{"compound": "2H graphite (carbon)", "system": "2D form, 4 layers", "method": "SCAN", "E_vac − EF [eV]": 4.33, "experimental value": "C (graphene, P63/mmc): work function = 4.6 eV (monolayer)"}
{"compound": "palladium monosilicide(001)", "space_group": "P2_13", "system": "7.3 Å film", "method": "optB88-vdW", "remark": "doubtful: it includes the strain energy of another functional's geometry", "E_surf [J/m2]": 0.73}
{"compound": "SnS2", "space_group": "I41/amd", "system": "In substituting for Sn, 1 in 8", "method": "PW91", "M_tot per cell [μ_B]": 0.932, "largest local spin magnetic moment μ_spin [μ_B]": 0.113}
{"compound": "ordered InP0.25As0.75", "space_group": "Amm2", "system": "Pb substituting for In (next to 2 As and 2 P), 6.25% Pb", "method": "revPBE+D3(BJ)", "computed energy gap between occupied and unoccupied states [eV]": 0.000}
{"compound": "matlockite PbFCl(100)", "system": "8.0 Å film", "method": "HSE06@PBE", "computed bandgap [eV]": 4.80, "experimental value": "bulk PbFCl (P4/nmm): optical gap = 4.59 eV (single crystal, transmission edge)"}
{"compound": "face-centered cubic platinum(001)", "system": "7.9 Å film", "method": "LDA", "remark": "doubtful: it includes the strain energy of another functional's geometry", "E_surf [J/m2]": 2.43, "experimental value": "Pt (Fm-3m): mean surface energy = 2.49 J/m² (by extrapolating the liquid's surface tension to 0 K)"}
{"compound": "Cu3Sn(0001)", "space_group": "P6_3/mmc", "system": "4.3 Å film", "method": "PBE+D3", "E_vac − EF [eV]": 4.39}
{"compound": "diamond-cubic germanium(111)", "space_group": "Fd-3m", "system": "6.7 Å film, hydrogen-capped", "method": "HSE06", "computed bandgap [eV]": 1.26}
{"compound": "CuPt-ordered Ga2PAs", "space_group": "R3m", "system": "neutral P vacancy, 28-atom cell", "method": "PBE", "remark": "doubtful: the moment doesn't fit the electron count, so bands are partly filled on this k-mesh", "M_tot per cell [μ_B]": 0.730, "largest local spin magnetic moment μ_spin [μ_B]": 0.128}
{"compound": "L12 Pd3Fe", "space_group": "Pm-3m", "system": "(111) surface, 4.4 Å film", "method": "PBE", "remark": "doubtful", "average DOS within approximately ±0.2 eV of the Fermi level [states/eV per atom]": 0.946, "spin polarisation near the Fermi level [%]": -62.60}
{"compound": "ordered Sn0.75Ge0.25O2", "space_group": "Immm", "system": "neutral Sn-site vacancy (site 1 of 2), 24-atom cell", "method": "PBEsol", "mean outward relaxation of the nearest neighbours around the defect [Å]": 0.043, "largest displacement of a host atom [Å]": 0.087}
{"compound": "TiNb3Ru6Al2(10-10)", "space_group": "P-3m1", "system": "11.3 Å film", "method": "r²SCAN", "average DOS within approximately ±0.2 eV of the Fermi level [states/eV per atom]": 0.496}
{"compound": "WNbS2Se2", "space_group": "P3m1", "method": "LDA", "average DOS within approximately ±0.4 eV of the Fermi level [states/eV per atom]": 0.387}
{"compound": "ordered In0.5Ga0.5N", "space_group": "R3m", "system": "neutral N-site vacancy (next to 3 Ga and 1 In), 28-atom cell, from the pure elements", "method": "SevenNet-l3i5 (machine-learned potential)", "formation energy E_f [eV]": 2.77}
{"compound": "wurtzite magnesium telluride(11-20)", "space_group": "P6_3mc", "system": "11.4 Å film", "method": "r²SCAN", "E_vac − E_VBM [eV]": 6.14}
{"compound": "PdNiGeSi(110)", "space_group": "Pmm2", "system": "7.0 Å film", "method": "r²SCAN", "E_vac − EF [eV]": 4.80}
{"compound": "Al5P2As3", "space_group": "R3m", "system": "neutral O interstitial, 40-atom cell, from the pure elements", "method": "SevenNet-0+D3(BJ) (machine-learned potential)", "formation energy E_f [eV]": -1.27}
{"compound": "MgZn2Cd2O5", "space_group": "Cm", "method": "PBE+D3(BJ)", "effective mass of electrons [m₀]": 0.13}
{"compound": "ordered HgS0.5Se0.5(11-20)", "space_group": "P3m1", "system": "4.3 Å film", "method": "RPBE", "remark": "doubtful: it includes the strain energy of another functional's geometry", "E_surf [J/m2]": 0.05}
{"compound": "Zn2ZrTiO6", "space_group": "C2/m", "method": "r2SCAN+D3(BJ)", "directionally averaged hole effective mass (harmonic mean) [m₀]": 0.922}
{"compound": "HfTiN", "space_group": "Cmmm", "method": "PBEsol", "a [Å]": 6.948, "lattice parameter b [Å]": 7.491, "lattice parameter c [Å]": 3.122, "crystallographic density Dx [g/cm³]": 9.824, "average nearest-neighbour interatomic distance [Å]": 2.119, "shortest interatomic distance d_min [Å]": 2.084}
{"compound": "fcc actinium(110)", "system": "11.7 Å film", "method": "LDA", "E_vac − EF [eV]": 2.95}
{"compound": "CuAl5(100)", "space_group": "Cmmm", "system": "3.9 Å film", "method": "PBEsol", "E_vac − EF [eV]": 4.43}
{"compound": "B12AsP", "space_group": "R3m", "system": "C substituting for B (site 1 of 4), 1 in 48", "method": "r2SCAN+D3(BJ)", "computed largest spacing between adjacent energy levels near the Fermi level [eV]": 2.498, "computed energy gap between occupied and unoccupied states [eV]": 0.000}
{"compound": "HfNb2C3", "space_group": "C2/m", "method": "PET-OMAD-S (machine-learned potential)", "lowest ω_opt(Γ) (< 0 if imaginary) [cm^-1]": 115.8}
{"compound": "Ti3NbC2", "space_group": "Imm2", "system": "neutral Nb-site vacancy, 24-atom cell, from the pure elements", "method": "PBEsol", "formation energy E_f [eV]": 4.57}
{"compound": "Al2NP", "space_group": "R3m", "method": "HSE06", "computed direct band gap [eV]": 0.206}
{"compound": "InGa2Al3Sb6(100)", "space_group": "C2", "system": "20.0 Å film", "method": "LDA", "remark": "doubtful: it includes the strain energy of another functional's geometry", "E_surf [J/m2]": 0.71}
{"compound": "InCu3O2", "space_group": "R-3m", "method": "PBEsol", "remark": "doubtful", "formation energy from the elements [eV/atom]": -0.44}
{"compound": "Mo5B2Si", "space_group": "I4/mcm", "system": "Cr substituting for Mo (4-fold site), 5% Cr", "method": "PBEsol", "average DOS within approximately ±0.4 eV of the Fermi level [states/eV per atom]": 0.638}
{"compound": "NaBiO2(001)", "space_group": "P2_1/m", "system": "12.9 Å film", "method": "PBE", "remark": "doubtful: the cells may differ in a second way, such as a distortion that only some of them made, so their differences needn't come from the stated change", "E_vac − E_VBM [eV]": 4.38}
{"compound": "CoNi2Al3", "space_group": "P-3m1", "system": "(10-10) surface, 3.5 Å film", "method": "PBEsol", "E_vac − EF [eV]": 4.27}